DFT results

LDA predicts that AlGa2Sb4Sc (C2/m) has a density of states within about 0.2 eV of the Fermi level of 0.517 states/eV per atom.

r²SCAN gives CrFe4Pd (F-43m) a volume of 13.4 Å³/atom.

r²SCAN+D3(BJ) gives S3Se3Sn2Ti (P3m1) a hole mass (harmonic mean over directions) of 0.220 m_e.

GGA-PBEsol predicts that As3In4N (Amm2) (-1.5% biaxial strain in the (001) plane) has a volume of 24.3 Å³/atom.

HSE gives InNbRu2 (Fm-3m) (remark: doubtful: it includes the strain energy of another functional's geometry) an energy of formation of -0.51 eV/atom.

v2-sregTM predicts that GeMg6O8 (Fm-3m) (at 3 GPa) has a calculated band gap of 4.76 eV.

B1WC gives F6InLiRb2 (Fm-3m) (remark: without LO-TO splitting) a top optical phonon of 503 cm-1.

r²SCAN gives AsLuTe (P4/nmm) a volume of 24.1 Å³/atom.

HSE predicts that wurtzite cadmium selenide (+0.8% biaxial strain in the (11-20) plane) has a calculated smallest direct gap of 1.493 eV. Measurements on unstrained CdSe (P63mc) find a band gap of 1.7 eV (300 K).

HSE gives GeIO6Sc (P312) (on the lattice of ScPbIO6) a calculated smallest direct gap of 3.485 eV.

PET-MAD-S 1.6 (machine-learned potential) gives BaRh6Si4 (P-6m2) a volume of 15.1 Å³/atom.

GGA-PBEsol gives In3GaN2As2 (Cm) a volume of 19.7 Å³/atom.

HSE gives LiCuInAlTe2S2 (P1) a density of 4.429 g/cm³, a mean distance to the nearest neighbour of 2.421 Å, a lattice constant a of 5.811 Å, a lattice constant b of 5.890 Å, a lattice constant c of 7.044 Å and a mean distance from Te to its 4 nearest neighbours of 2.689 Å.

r²SCAN predicts that K4PtP2S8 (P-1) has an energy of formation of -1.02 eV/atom.

GGA-PBEsol predicts that BaMgSe4Ti (P4/nbm) has an elastic Debye temperature of 176.0 K.

RPA@r²SCAN predicts that AsNbRu (F-43m) has an energy of formation of -0.53 eV/atom.

LDA predicts that GdTmIn (P63/mmc) has a net moment of 2.70 μB/atom.

r²SCAN gives MoNbW4 (C2/m) (+3% uniaxial strain along [010], other dimensions held) (remark: without LO-TO splitting) a top optical phonon of 261 cm-1.

r²SCAN gives CdMgPbTe4Zn (P2/m) a volume of 29.0 Å³/atom.

OFR2 predicts that Hf3N3Nb (R3m) has a calculated band gap of 0.00 eV.

r²SCAN+D3(BJ) predicts that CaO8P2Zr (C2/m) has a lowest optical phonon at the zone centre (negative if imaginary) of 16.41 cm⁻¹, a mean electronic relative permittivity of 2.989 and a long-wavelength refractive index (mean over directions) of 1.729.

GGA-PBEsol gives Al4As3GaP2 (I-4m2) a volume of 21.8 Å³/atom.

r²SCAN predicts that chalcopyrite silver aluminum telluride has a static permittivity of 9.5.

r²SCAN gives GeSi3Sn6 (R3m) (+0.5% uniaxial strain along [11-20]) an energy relative to the unstrained cell of 0.128 meV/atom and a uniaxial stress, positive in tension of 0.345 GPa.

PBE0 gives cubic spinel cadmium indate (+1% uniaxial strain along [001]) a lowest optical phonon at the zone centre (negative if imaginary) of 89.21 cm⁻¹.

r²SCAN gives Al3BInSb5 (Imm2) a calculated smallest direct gap of 0.179 eV.

HSE gives Ca2SeH2 (I4/mmm) an energy of formation of -1.20 eV/atom.

revTPSS predicts that As2BeSr2 (Cmc21) (on the lattice of Sr2BeP2) has a calculated band gap of 0.00 eV.

rVV10 predicts that ReSTe (P-6m2) has a density of states within about 0.2 eV of the Fermi level of 0.884 states/eV per atom, a shear modulus (Hill average) of 16.72 GPa, a Young's modulus (Hill average) of 44.67 GPa, an elastic constant C11 of 85.58 GPa, an elastic constant C12 of 54.37 GPa and an elastic constant C13 of 24.62 GPa.

r²SCAN gives KAg2BiCl6 (R-3) a volume of 30.9 Å³/atom.

r²SCAN predicts that scheelite-type YVO4 (I41/a) has a volume of 11.8 Å³/atom. As measured, YVO4 (I41/amd) has a volume of 13.28 Å³/atom (diffraction).

LDA (VWN) gives PtS2 (platinum disulfide) (P63mc) (-0.8% biaxial strain in the (0001) plane) a calculated band gap of 0.82 eV. Measurements on unstrained PtS2 (P-3m1) find a band gap of 0.95 eV.